Formula & Space group & Case & Method & Remark & Result & experiment \\
\hline
CuAgBr$_{2}$ & P3m1 & - & optB88-vdW & - & effective mass of electrons 0.18 m_e & - \\
α-CdSO4 & Pmn21 & - & GGA-PBE & - & mean atomic volume 13 Å³/atom & volume 12.12 Å³/atom (diffraction) \\
SnCoNa$_{2}$O$_{4}$ & C2/m & (001) biaxial strain, ε = +1% & r²SCAN+rVV10 & - & theoretical bandgap 1.2 eV & - \\
Rb2S & Pnma & - & GGA-PBE & doubtful: it includes the strain energy of another functional's geometry & energy per atom referenced to the Fm$\bar{3}$m structure 28.34 meV/atom & - \\
ordered TaMoSe$_{0.5}$Te$_{3.5}$ & Pm & - & rVV10 & - & mean atomic volume 27 Å³/atom & - \\
Mg2BeZn3Te6 & P3m1 & - & GGA-PBEsol & - & reciprocal of the direction-averaged inverse hole effective mass 0.276 m_e & - \\
beta-quartz silica & - & (10$\bar{1}$0) biaxial strain, ε = +1.2% & HSE06@PBE & - & theoretical direct band gap 7.447 eV & unstrained SiO2 (P42/mnm): optical gap 8.75 eV (single crystal, 290 K, optical absorption threshold) \\
FeMnTe$_{2}$ & P$\bar{3}$m1 & - & r²SCAN & - & mean Fermi velocity ⟨v$_{F}$⟩ 4.094 10⁵ m/s; largest local magnetic moment (spin contribution) 3.994 μ_B & - \\